First-principles data

Q: What does PBE+D3 give for orthorhombic SnSi₃C₂Ge₂ [Amm2] (pressure: 6 GPa)?
A: The computed band-gap energy is 0.00 eV.

Measurements on SrRuO3 (Pnma) find a band gap of 0 eV (a metal, no gap).
Task: estimate the HSE06 hybrid DFT result for SrRuO3 [I4/mcm].
Answer: computed band-gap energy 0.00 eV

Q: What does DFT-LDA give for Fe2PCl [P4mm] (+1% uniaxial strain along [110])?
A: The computed band-gap energy is 0.00 eV.

In the lab, ZrO2 (P42/nmc) shows a band gap of 5.8 eV (tetragonal).
Task: estimate the PBE+SOC result for tetragonal ZrO₂.
Answer: computed band-gap energy 4.08 eV

Q: What does DFT (PBE) give for orthorhombic ScNbH₂ [Pmmm] (uniaxial [100] strain of +2.4%, laterally clamped)?
A: The computed band-gap energy is 0.00 eV.

When Ba0.5Sr0.5TiO3 (alloy, Pm-3m) is measured, the optical gap is 3.96 eV (film).
Q: What does GW (G0W0@PBEsol) give for tetragonal BaSrTi₂O₆ [P4/mmm] (applied [110]–[001] shear of +6.75%)?
A: The computed band-gap energy is 2.98 eV.

Q: What does DFT (PBEsol) give for monoclinic GeC₂O₆ [C2]?
A: The computed band-gap energy is 4.01 eV.

In experiments on KMgBi (P4/nmm), the band gap is 0.02 eV (single crystal, 5.2 K, scanning tunnelling spectroscopy).
Task: estimate the LAK result for tetragonal KMgBi [P4/nmm].
Answer: computed band-gap energy 0.55 eV

Q: What does HSE06@PBE give for orthorhombic BaCa₂Sb₂ [Cmc2₁]?
A: The computed band-gap energy is 0.73 eV.

Q: What does r2SCAN meta-GGA give for tetragonal PtPdFe₂ [P4mm]?
A: The computed band-gap energy is 0.00 eV.

Measurements on SnO2 (rutile, P42/mnm) at ambient pressure find a band gap of 3.59 eV (direct forbidden).
Task: estimate the GW (G0W0@PBE) result for cassiterite (SnO₂) (pressure: 4.5 GPa).
Answer: computed band-gap energy 2.43 eV

In experiments on unstrained MgAl (phase not stated), the band gap is 0 eV (metallic, no gap).
Task: estimate the MS2 result for rhombohedral MgAl [R-3m] (ε_[1-100] = +0.5%, uniaxial).
Answer: computed band-gap energy 0.00 eV

Task: estimate the revPBE result for cubic Na3SbSe4 [I-43m].
Answer: computed band-gap energy 1.14 eV

In experiments on Si0.5Ge0.5 (alloy, amorphous), the optical gap is 1.45 eV (film, hydrogenated a-Si,Ge:H, about 50 at.% Ge, glow discharge, Tauc plot).
Task: estimate the HSE06 hybrid DFT result for wurtzite Si₀.₅Ge₀.₅ (ε_[1-100] = -2.25%, uniaxial) (remark: doubtful: the step to a band edge, which was taken from another method's bands, may not hold here).
Answer: computed band-gap energy 0.63 eV

Task: estimate the HSE06@PBE result for monoclinic ordered CdS₀.₅Se₀.₅ [Cm].
Answer: computed band-gap energy 1.60 eV

Task: estimate the PBE+D3(BJ) result for SnSiSSe3 [P3m1].
Answer: computed band-gap energy 0.32 eV

Task: estimate the TASK result for ilmenite-type MnSnO₃.
Answer: computed band-gap energy 1.89 eV

Q: What does DFT (PBE) give for trigonal ordered Hg₀.₂₅Zn₀.₇₅S [P3m1]?
A: The computed band-gap energy is 0.78 eV.

Experiment gives unstrained LaBr3 (P63/m) a band gap of 5.9 eV.
Task: estimate the HSE06 hybrid DFT result for hexagonal LaBr₃ ((0001) biaxial strain, ε = +1.2%).
Answer: computed band-gap energy 4.51 eV

Q: What does HSEsol give for La2ZnSiO6 [P4/mmm]?
A: The computed band-gap energy is 2.13 eV.

Task: estimate the GW (G0W0@PBE) result for orthorhombic OsTeSe [Pmn2₁] (fixed FeTeSe cell).
Answer: computed band-gap energy 0.72 eV

Measurements on Mg0.5Zn0.5O (alloy, P63mc) find a band gap of 4.5 eV (film).
Q: What does HSE06@PBE give for trigonal ordered Mg₀.₅Zn₀.₅O [P3m1]?
A: The computed band-gap energy is 3.31 eV.

Q: What does LDA (VWN) give for trigonal WMoSe₃Te [P3m1]?
A: The computed band-gap energy is 0.60 eV.

Q: What does DFT (PBE) give for rhombohedral Cd₃Pr [R-3m]?
A: The computed band-gap energy is 0.00 eV.

Q: What does r2SCAN meta-GGA give for rhombohedral TiSn₃S₈ [R-3m] (ε_[11-20] = +3%, uniaxial)?
A: The computed band-gap energy is 0.69 eV.

When Mg0.25Zn0.75S (alloy, P63mc) is measured, the band gap is 3.95 eV (film, 300 K, optical transmission).
Task: estimate the r²SCAN+D3(BJ) result for trigonal ordered Mg₀.₂₅Zn₀.₇₅S [P3m1] ((0001) biaxial strain, ε = -1.5%).
Answer: computed band-gap energy 2.96 eV

Q: What does GLLB-SC give for α-quartz-type CO₂ (pressure: 7.5 GPa)?
A: The computed band-gap energy is 10.20 eV.

Task: estimate the DFT (PBEsol) result for InGa2As3 [Cmc21] (remark: doubtful: the gap is so narrow that the bands may be crossed or inverted).
Answer: computed band-gap energy 0.14 eV

In experiments on In0.5Ga0.5N (alloy, wurtzite, P63mc), the band gap is 1.75 eV (film, 295 K, optical absorption).
Q: What does r2SCAN meta-GGA give for trigonal ordered In₀.₅Ga₀.₅N [P3m1] ((0001) biaxial strain, ε = -0.75%)?
A: The computed band-gap energy is 0.66 eV.

Task: estimate the PBE0@PBE result for orthorhombic Zr₃N₂O₃ [Cmcm] (ε_[001] = +1%, uniaxial).
Answer: computed band-gap energy 5.03 eV

Measurements on GaP (P63mc) find a band gap of 2.19 eV (nanostructure, film, 10 K, photoluminescence excitation).
Q: What does HSE06@PBE give for wurtzite GaP [P6₃mc] (applied [11-20]–[0001] shear of +1.2%)?
A: The computed band-gap energy is 2.03 eV.

Task: estimate the HSE06@PBE result for monoclinic LaPb₂TaO₆ [C2/m].
Answer: computed band-gap energy 2.97 eV